Simulation summary

PBEsol gives Ca₂Pd₃Si in R3̄m, No. 166 (remark: without LO-TO splitting) a highest zone-center phonon frequency of 286 cm-1.
MACE-MPA-0 (machine-learned potential) gives tetragonal SiS₂ a volume of 23 Å³/atom. In experiments on it, the volume is 21.34 Å³/atom (diffraction).
PBEsol predicts that AuCuSb in F-43m (on the lattice of AuSnSb) has a lowest optical phonon at the zone centre (negative if imaginary) of -54.91 cm⁻¹.
SevenNet-0 (machine-learned potential) gives CaBeF4 in I41/a (remark: without LO-TO splitting) a highest zone-center phonon frequency of 744 cm-1.
r²SCAN gives Rb3AlGa2Bi3H3 in R3 a hole mass (harmonic mean over directions) of 0.055 m_e and an energy of mixing from RbGaBiH and RbAlBiH in the P3m1 structure of 1.962 meV/atom.
AM05 predicts that BaAg₂HfSeS₃ in P1, No. 1 has a formation energy of -1.0 eV/atom.
r²SCAN predicts that TiMoRuPt in Ama2, No. 40 has a formation energy of -0.4 eV/atom.
PBEsol gives Sc₂CuAl₃ in P6̄m2, No. 187 a lowest optical phonon at the zone centre (negative if imaginary) of -35.81 cm⁻¹.
optPBE-vdW gives NbTe2 in R3m (remark: without LO-TO splitting) a highest zone-center phonon frequency of 223 cm-1. Measurements on NbTe2 (monoclinic distorted 1T, C2/m) find a highest zone-centre phonon of 254.1 cm⁻¹ (Raman spectroscopy).
LDA predicts that PdGaSn in F4̄3m, No. 216 (on the lattice of PdAlSn) has a density of states within about 0.2 eV of the Fermi level of 0.338 states/eV per atom and a mean Fermi velocity of 10.70 10⁵ m/s.
r²SCAN predicts that BaO in F-43m (remark: without LO-TO splitting) has a highest zone-center phonon frequency of 263 cm-1. Measurements on BaO (Fm-3m) find a highest zone-centre phonon of 146 cm⁻¹ (infrared TO mode).
PBEsol gives ordered Ga₀.₄Al₀.₆N in Imm2, No. 44 a lowest optical phonon at the zone centre (negative if imaginary) of 132.4 cm⁻¹, a mean lattice thermal conductivity at 300 K of 94.55 W/(m K), a mean lattice thermal conductivity at 300 K with a single isotope of each element of 99.14 W/(m K), a mean electronic relative permittivity of 5.082 and a long-wavelength refractive index (mean over directions) of 2.254.
HSE06 predicts that Sn2Te5 in C2/m (remark: doubtful: it includes the strain energy of another functional's geometry) has a formation energy of -0.1 eV/atom.
HSE06 predicts that Li2HfO3 in Cmmm has a density of 6.293 g/cm³, a mean distance to the nearest neighbour of 1.972 Å, a lattice constant a of 4.166 Å, a lattice constant b of 9.520 Å, a lattice constant c of 3.199 Å and a mean distance from the Hf site to its 6 nearest neighbours of 2.087 Å. Experiment gives Li2HfO3 (Cc) a density of 6.54 g/cm³ (directly measured, not X-ray density).
HSE06 gives CoInSi in P2₁/m, No. 11 a density of states within about 0.2 eV of the Fermi level of 0.397 states/eV per atom.
HSE06 predicts that Hf₃NiN in Cmcm, No. 63 has a theoretical band gap of 0.0 eV.
PBEsol predicts that BaB₂HfO₆ in R3̄, No. 148 has a static dielectric constant of 14.
LDA (VWN) gives RbBrCl₂ in R3̄m, No. 166 a theoretical smallest direct gap of 2.470 eV.
HSE06 predicts that Al2Ga2NAs3 in Pmm2 has a theoretical band gap of 0.8 eV.
r2SCAN+D3(BJ) predicts that Zr₂SSe₂Te in P3m1, No. 156 (on the lattice of Sn2SSe2Te) has a mean distance to the nearest neighbour of 2.691 Å and a mean distance from the Zr site to its 6 nearest neighbours of 2.721 Å.
PBEsol predicts that anti-Ruddlesden-Popper Ca4Sb2O in I4/mmm has a theoretical smallest direct gap of 1.085 eV.
TASK predicts that InGa₃PSb₃ in Amm2, No. 38 (on the lattice of InGa3PAs3) has a theoretical band gap of 0.0 eV.
CAM-B3LYP predicts that hexagonal diamond Si (+0.75% biaxial strain in the (0001) plane) has a volume of 20 Å³/atom. In experiments on unstrained Si (Fd-3m), the volume is 20.02 Å³/atom (298 K, diffraction).
r²SCAN predicts that Al6P5As in P-4m2 (+1.6% uniaxial strain along [001]) has a theoretical band gap of 1.7 eV.